First-principles data

formula & space group & system & method & result & observed \\
\hline
orthorhombic Ag1 F6 Pd2 Rb1 & Pmn2$_{1}$ & - & DFT-r2SCAN & largest atomic moment 1.26 μB; magnetisation 0.00 T; lead of parallel spins over the best other order -247 meV per magnetic atom & - \\
trigonal K1 Mn1 O4 V1 & P321 & gap: HSE06, wavelength: 589, thickness: 500 & r2SCAN+U & calculated Kane energy of the transition across the least direct gap 0.17 eV & - \\
cubic B3 Be1 & P-43m & no spin & DFT-PBE & formation energy 0.20 eV/atom & - \\
monoclinic Mn3 Na4 Ni2 O10 & C2 & - & DFT-PBE & density 4.37 g/cm³; cohesive energy 4.53 eV/atom & - \\
monoclinic P1 Sc1 Se4 Th2 & C2/c & - & r2SCAN+rVV10 & shear modulus 35 GPa; Young's modulus 91 GPa & - \\
cubic C1 La3 Sn1 & Pm-3m & - & BEEF-vdW & formation energy -0.49 eV/atom & - \\
orthorhombic Ca2 S4 Sn1 Sr1 & Pmn2$_{1}$ & - & DFT-HSE06 & calculated least direct gap 1.00 eV & - \\
orthorhombic Cr2 Cs1 F6 & Pnma & - & r2SCAN+U & density 4.21 g/cm³; energy above competing phases -9 meV/atom & - \\
orthorhombic Hf1 S3 Sn1 & Pnma & - & r2SCAN+rVV10 & net magnetic moment 0.00 μB/atom & - \\
rhombohedral Cu5 Na1 S6 & R-3m & - & DFT-r2SCAN & net magnetic moment 0.00 μB/atom & - \\
tetragonal N2 Re1 Ta2 & I4/mmm & - & DFT-r2SCAN & net magnetic moment 0.00 μB/atom & - \\
V2O5 & Fdd2 & - & DFT-HSE06 & calculated band gap 4.25 eV & V2O5 (orthorhombic layered (Pmmn)): optical gap 2.24 eV (optical transmission) \\
SrBi2O6 & P-31m & - & DD-r2SCANH with spin-orbit coupling & excess of the least direct gap over the band gap by DD-r2SCANH 0.11 eV & - \\
monoclinic Ac3 Ag1 S7 Sn1 & P2$_{1}$ & - & DFT-HSE06 & net magnetic moment 0.00 μB/atom & - \\
tetragonal Bi1 Lu1 O8 Ta2 & I-4 & - & DFT-r2SCAN & formation energy -2.93 eV/atom & - \\
orthorhombic Ba1 Hg1 Se2 & Pbcm & - & r2SCAN+rVV10 & formation energy -1.31 eV/atom & - \\
tetragonal Ca1 H4 Rb2 & I4/mmm & - & G₀W₀@r2SCAN, before the exciton & calculated band gap by G0W0, before the exciton 6.15 eV & - \\
hexagonal In1 Y2 & P6$_{3}$/mmc & - & DFT-PBE & formation energy -0.40 eV/atom & - \\
half-Heusler NbCoSn & - & - & DFT-PBE & calculated band gap 1.00 eV & - \\
S3Cl & C2/m & - & r2SCAN+D4 & volume 26.6 Å³/atom & - \\
orthorhombic Al1 H4 Na1 & Cmcm & - & DFT-HSE06 & calculated band gap 3.44 eV & - \\
TlAlTe2 & I-42d & - & r2SCAN+rVV10 & density 6.00 g/cm³; energy above competing phases 84 meV/atom; cohesive energy 3.24 eV/atom & - \\
rhombohedral Cl6 Gd1 Na3 & R-3 & - & r2SCAN+rVV10 & density 2.78 g/cm³; energy above competing phases 29 meV/atom; cohesive energy 3.89 eV/atom & - \\
monoclinic Cd6 Hg3 S8 & C2 & - & r2SCAN+rVV10 & volume 25.2 Å³/atom & - \\